Cs2TlGe3F9 in P1 by DFT-r2SCAN → shear modulus 6 GPa, Young's modulus 16 GPa
hexagonal CaPr₃Ni₄ in P-6m2, hexagonal by DFT-r2SCAN (remark: 4f moments left out; the magnetic order is undecided) → largest atomic moment 0.38 μB, magnetisation 0.00 T, size of the spin polarisation at Fermi level 0.00 %, lead of parallel spins over the best other order -3 meV per magnetic atom
orthorhombic Be₂GeO₄ in Pnma, orthorhombic by DFT-r2SCAN → share of the positive part of the expansion at 300 K that modes with a negative Grüneisen parameter cancel, by r2SCAN 1 %, mean linear thermal expansion at 300 K in the full quasi-harmonic approximation by r2SCAN 4.8 10⁻⁶/K
AgHgCd in I4mm by r²SCAN+rVV10 → net moment 0.0 μB/atom
rhombohedral Na₃VOS₃ in R3m, rhombohedral by HSE06+D3 → volume 19 Å³/atom; vs measured: Na3VOS3 (Cmc21): volume 21.18 Å³/atom (diffraction)
orthorhombic Y₂NiBeSi₂ in Pmm2, orthorhombic by DFT-r2SCAN → net moment 0.0 μB/atom
Pb3MgS4 in Pm-3m by r²SCAN+rVV10 → net moment 0.0 μB/atom
orthorhombic BaAg₈ in Imm2, orthorhombic by DFT-PBEsol → shear modulus 22 GPa, Young's modulus 59 GPa
tetragonal Ni₄Be₂GeSi in P4/mmm, tetragonal by DFT-r2SCAN → energy of formation -0.4 eV/atom
orthorhombic Li₂CuNbSe₂S₂ in Cmm2, orthorhombic by DFT-r2SCAN → shear modulus 9 GPa, Young's modulus 24 GPa
triclinic La₁₇Sc₁₅O₄₈ in P-1, triclinic by DFT-HSE06 → calculated band gap 5.8 eV
beta-potassium silanide in Pnma, orthorhombic by DFT-r2SCAN → energy of formation -0.2 eV/atom
rhombohedral GaGeCN in R3m, rhombohedral by DFT-r2SCAN → volume 12 Å³/atom
trigonal MgNb₂N₃ in P-31m, trigonal by r²SCAN, with independent particles → film's extinction coefficient k at 248 nm 1.61, film's refractive index n at 248 nm 2.59
RbTeO3 in C2/c, (010) surface by DFT-r2SCAN → surface energy 0.3 J/m2
hexagonal Be₄SeO₇ in P6₃mc, hexagonal by DFT-r2SCAN → volume 8 Å³/atom